Calculated properties

| Formula | Symmetry | Functional | Result | lab value |
|---|---|---|---|---|
| Zn3Sn2P4Te | F222 | HSE | calculated least direct gap 1.48 eV | - |
| Cu2AuNbTe4 | P-42m | r2SCAN+rVV10 | calculated least direct gap 1.43 eV | - |
| triclinic SrHg3B4O10 | P1, #1 | HSE | calculated least direct gap 3.82 eV; calculated band gap with spin-orbit coupling 3.76 eV | - |
| tetragonal Ca9Mg2Si2Te7 | I4/mmm, #139 | HSE | calculated least direct gap 0.46 eV; density 3.78 g/cm³; energy above competing phases 31 meV/atom | - |
| zinc-blende ZnSe | F-43m | r²SCAN | calculated least direct gap 1.85 eV | band gap 2.7 eV (p-type) |
| monoclinic Cu3AgP8 | P2_1, #4 | HSE | calculated least direct gap 1.55 eV | - |
| orthorhombic magnesium tin nitride (MgSnN2) | Pbam, #55 | HSE | calculated least direct gap 2.03 eV; density 5.03 g/cm³; energy above competing phases 57 meV/atom | MgSnN2 (alloy, Fm-3m): band gap 2.3 eV |
| orthorhombic MgSn2O5 | Cmcm, #63 | HSE | calculated least direct gap 3.84 eV; calculated band gap with spin-orbit coupling 3.67 eV; density 5.49 g/cm³; energy above competing phases 46 meV/atom | - |
| monoclinic Th10Sn3O26 | P2/c, #13 | HSE | calculated least direct gap 3.75 eV; density 9.45 g/cm³; energy above competing phases 20 meV/atom | - |
| monoclinic disodium ditungstate (Na2W2O7) | P2_1, #4 | HSE | calculated least direct gap 3.72 eV | - |
| orthorhombic CaMnSiS4 | Cmcm, #63 | HSE | calculated least direct gap 2.86 eV | - |
| rhombohedral TlHg3Cd3GeSb3Se12 | R3, #146 | HSE | calculated least direct gap 2.41 eV | - |